Au3AgBi2 (space group I4/mmm) by r²SCAN+SOC → calculated VBM–CBM gap 0.0 eV
LiNbO3-type lithium tantalate, at 10 GPa by r²SCANh → calculated VBM–CBM gap 5.4 eV [expt.: LiTaO3 (R3c) at ambient pressure: band gap 4.7 eV]
SRO (space group Imma) by HSE06 → calculated VBM–CBM gap 0.0 eV [expt.: SrRuO3 (Pnma): band gap 0 eV (a metal, no gap)]
Al5 Ru1 Ta1 Ti1 (space group P4/mmm) by rSCAN → calculated VBM–CBM gap 0.0 eV
Mo1 Nb3 (space group Cmcm) by TPSS → calculated VBM–CBM gap 0.0 eV
TaSnPtS6 (space group Cm) by HSE06 → calculated VBM–CBM gap 0.0 eV
orthorhombic bismuth metasilicate (space group Cmc2$_1$) by GW (G₀W₀@PBEsol) → calculated VBM–CBM gap 3.8 eV
C1 La3 Sb1 (space group Pm$\bar{3}$m) by r²SCAN+D3(BJ) → calculated VBM–CBM gap 0.0 eV
ruthenium aluminide (space group P4mm) by mBEEF → calculated VBM–CBM gap 0.0 eV [expt.: RuAl (Pm-3m): band gap 0 eV (metallic, no gap)]
Ru1 Ta2 (space group I4/mmm) by BLYP → calculated VBM–CBM gap 0.0 eV
gallium antimonide (space group R$\bar{3}$m), +2% uniaxial strain along [0001] by HSE06 → calculated VBM–CBM gap 0.4 eV [expt.: unstrained GaSb (zinc blende, F-43m): band gap 0.73 eV (300 K, direct)]
Nb1 P1 Ru1 (space group F$\bar{4}$3m) by PBEsol+DMFT → calculated VBM–CBM gap 0.3 eV
litharge (lead(II) oxide), +3% uniaxial strain along [001], other dimensions held by rev-vdW-DF2 → calculated VBM–CBM gap 1.4 eV [expt.: unstrained PbO (tetragonal alpha-PbO, P4/nmm): band gap 1.9 eV (optical measurement)]
Ag4 Al1 (space group I4/m) by HSE06 → calculated VBM–CBM gap 0.0 eV
Br1 I1 P2 Pb4 (space group P2/m), on the lattice of Ba4P2IBr by LC-ωPBE → calculated VBM–CBM gap 4.1 eV
wurtzite silicon carbide, +1% uniaxial strain along [11-20], other dimensions held by r2SCAN → calculated VBM–CBM gap 2.7 eV [expt.: unstrained SiC (2H, P63mc): band gap 3.2 eV]
3R-Ta2CS2 (space group R-3m) by HSE03 → calculated VBM–CBM gap 0.0 eV
Al2 Mo1 W1 (space group Cmmm) by r2SCAN → calculated VBM–CBM gap 0.0 eV
At2 Br3 Cl3 I1 Rb3 (space group Cm) by HSE06 → calculated VBM–CBM gap 2.8 eV
Al2 Co1 Cu1 Ni1 (space group P3m1), +3% shear strain between [0001] and [1-100] by PBEsol → calculated VBM–CBM gap 0.0 eV
Au4 Ba5 Sr3 (space group Cm) by PBEsol → calculated VBM–CBM gap 0.0 eV
Hf1 O8 Ti1 Zr2 (space group P$\bar{4}$2m), +0.5% biaxial strain in the (100) plane by GW (G₀W₀@r²SCAN) → calculated VBM–CBM gap 5.4 eV
Ba2 Si1 Zn3 (space group P$\bar{6}$m2) by HISS+SOC → calculated VBM–CBM gap 0.0 eV
dimanganese boride (space group I4/mcm), +2% biaxial strain in the (100) plane by r2SCAN → calculated VBM–CBM gap 0.0 eV [expt.: unstrained Mn2B (phase not stated): band gap 0 eV (a metal, no gap)]
Ge2 Lu1 O8 Ta1 (space group I$\bar{4}$), on the lattice of ScGe2TaO8 by B3LYP → calculated VBM–CBM gap 5.5 eV
In2 Ni1 (space group I4/mcm) by HSE06 → calculated VBM–CBM gap 0.0 eV
La2 Te1 Ti1 (space group R$\bar{3}$m), on the lattice of La2IrTe by HSE06 → calculated VBM–CBM gap 0.0 eV
K1 Na1 O6 Ta2 (space group Fm$\bar{3}$m), -3% biaxial strain in the (001) plane by B1WC → calculated VBM–CBM gap 3.6 eV
Al1 As4 In2 Sc1 (space group R3m) by CAM-B3LYP → calculated VBM–CBM gap 3.8 eV
HgCu2SiS2Se2 (space group Fmm2) by HSE06 → calculated VBM–CBM gap 1.4 eV
In2PbI6 (space group R3) by r2SCAN → calculated VBM–CBM gap 1.3 eV
S2 Se2 Si1 Sn1 (space group C2), on the lattice of GeSiS2Se2 by TASK → calculated VBM–CBM gap 2.5 eV